Computed values

| formula | symmetry | system | theory | remark | result | measured |
|---|---|---|---|---|---|---|
| monoclinic MgHg₃SSe₂Te | Cm | +1.2% biaxial strain in the (100) plane | PBEsol0 | - | theoretical electronic band gap 1.20 eV | - |
| orthorhombic Nb₃Mo₃NiAl | Pmm2 | - | r2SCAN meta-GGA | - | V/N 15.7 A^3/atom | - |
| rock-salt CdS | Fm-3m | -0.5% biaxial strain in the (110) plane | rVV10 | without LO-TO splitting | maximum zone-center phonon frequency (no LO-TO splitting) 134 cm⁻¹ | CdS (F-43m): highest zone-centre phonon = 246 cm⁻¹ (film, 4.1 nm, 100 K, in situ resonant Raman) |
| monoclinic CuHg₂GaTe₄ | Cm | on the lattice of CuHg2InTe4 | DFT (PBEsol) | - | minimum optical phonon frequency ω_min at the Γ point (imaginary modes negative) 22.96 cm⁻¹ | - |
| cubic K₂HfTeO₆ | Fm3̄m | -1.2% uniaxial strain along [001] | B3PW91 | - | theoretical direct gap Eg,dir 4.607 eV | - |
| RbK2TeH | P4/mmm | - | DFT (PBEsol) | - | heat of formation -0.69 eV/atom | - |
| monoclinic BaSrZnTeO₆ | Cm | - | r²SCAN+D4 | - | highest Γ-point phonon frequency of the simulation cell 731.7 cm⁻¹ | - |
| Rh10ZnCd | I4/mmm | - | PET-OMat-S (machine-learned potential) | - | bulk modulus 203 GPa | - |
| SrMg2Bi2 | I4/mmm | +2% biaxial strain in the (001) plane | SevenNet-l3i5+D3(BJ) (machine-learned potential) | - | minimum optical phonon frequency ω_min at the Γ point (imaginary modes negative) 30.57 cm⁻¹ | - |
| hexagonal In₂TaAlB₈ | P6/mmm | - | HSE06 hybrid DFT | - | minimum optical phonon frequency ω_min at the Γ point (imaginary modes negative) -57.86 cm⁻¹ | - |
| cubic MgNbCu₄ | F4̄3m | - | vdW-DF-cx | - | DOS within ~0.2 eV of EF 0.819 states/eV per atom | - |
| rhombohedral Cd₂Zn₃Se₃Te₂ | R3m | -1% biaxial strain in the (11-20) plane | DFT (PBEsol) | - | V/N 26.5 A^3/atom | - |
| L21 TaNi₂Al | - | - | EAM (force field) | without LO-TO splitting | maximum zone-center phonon frequency (no LO-TO splitting) 274 cm⁻¹ | - |
| monoclinic HfVSe₄ | P2/m | - | r²SCAN+D3(BJ) | - | DOS within ~0.2 eV of EF 0.335 states/eV per atom; spin polarisation near the Fermi level 61.22 %; largest local magnetic moment (spin contribution) 1.468 μ_B | - |
| hexagonal Co₂Mn₃O₈ | P6₃mc | - | DFT-LDA | not the ground state | magnetic moment per atom 0.83 μ_B/atom | - |
| Cd3Mg3S4Te2 | P3m1 | - | PET-OMat-S (machine-learned potential) | - | V/N 28.0 A^3/atom | - |
| BaCaAg2Te2F2 | P4mm | at 3 GPa | DFT (PBEsol) | - | ε(0) 14.7 | - |
| tetragonal Hf₂ZrNi | P4/mmm | - | DFT-LDA | - | heat of formation -0.25 eV/atom | - |
| tetragonal BAl₂PAs₂ | I4̄m2 | - | DFT (PBEsol) | - | polycrystalline transverse sound velocity 3.858 km s⁻¹; Debye characteristic temperature from elastic data 479.4 K | - |
| Zr2ZnC | P63/mmc | - | SevenNet-0 (machine-learned potential) | without LO-TO splitting | maximum zone-center phonon frequency (no LO-TO splitting) 498 cm⁻¹ | - |
| rhombohedral SrCa₃Zn₆Ga₂ | R3m | - | PET-OMat-S (machine-learned potential) | - | heat of formation -0.27 eV/atom | - |
| tetragonal Ir₂CuZn | P4mm | -0.75% uniaxial strain along [100] | DFT-LDA | - | V/N 13.0 A^3/atom | - |
| tetragonal LaYBi | P4/nmm | - | r2SCAN meta-GGA | - | DOS within ~0.4 eV of EF 0.886 states/eV per atom | - |
| tetragonal LuAgF₄ | P4/mmm | - | PET-MAD-S 1.6 (machine-learned potential) | - | heat of formation -3.32 eV/atom | - |
| GeSi10C | P3m1 | - | AM05 | - | GH 58.44 GPa; E_Hill 145.6 GPa; c11 166.8 GPa; c12 59.73 GPa; c13 46.89 GPa; c33 219.6 GPa | - |
| tetragonal HfZr₂Ru₃ | P4/mmm | - | MS1 | - | heat of formation -0.78 eV/atom | - |
| RbSrCaO6I | R3 | - | r2SCAN meta-GGA | - | highest Γ-point phonon frequency of the simulation cell 723.9 cm⁻¹; mixing energy relative to RbSr₂O₆I and RbCa₂O₆I in the R3̄ structure 10.88 meV per atom | - |
| FeB-type TiB | - | - | PBEsol+DMFT | - | largest lasting magnetic moment of any d shell in the paramagnetic regime 0.097 μ_B; largest unscreened (instantaneous) d-shell local moment 1.576 μ_B; QP mass enhancement 1.148 | - |
| monoclinic Lu₂TaNbO₈ | P2 | - | WC | - | electron effective mass 4.14 mₑ | - |
| tetragonal TiNbWAl | P4mm | at 7.5 GPa | HSE06 hybrid DFT | - | minimum optical phonon frequency ω_min at the Γ point (imaginary modes negative) 157.1 cm⁻¹ | - |
| tetragonal TiZr₄ | I4/m | - | HSEsol | - | theoretical electronic band gap 0.00 eV | - |
| tetragonal GeSiO₄ | I4̄ | - | HSE06+BSE | - | binding energy Eb of the lowest-energy direct exciton 1.605 eV; photon energy of the first optically allowed exciton resonance 5.804 eV; BSE refractive index at 589 nm 1.590 | - |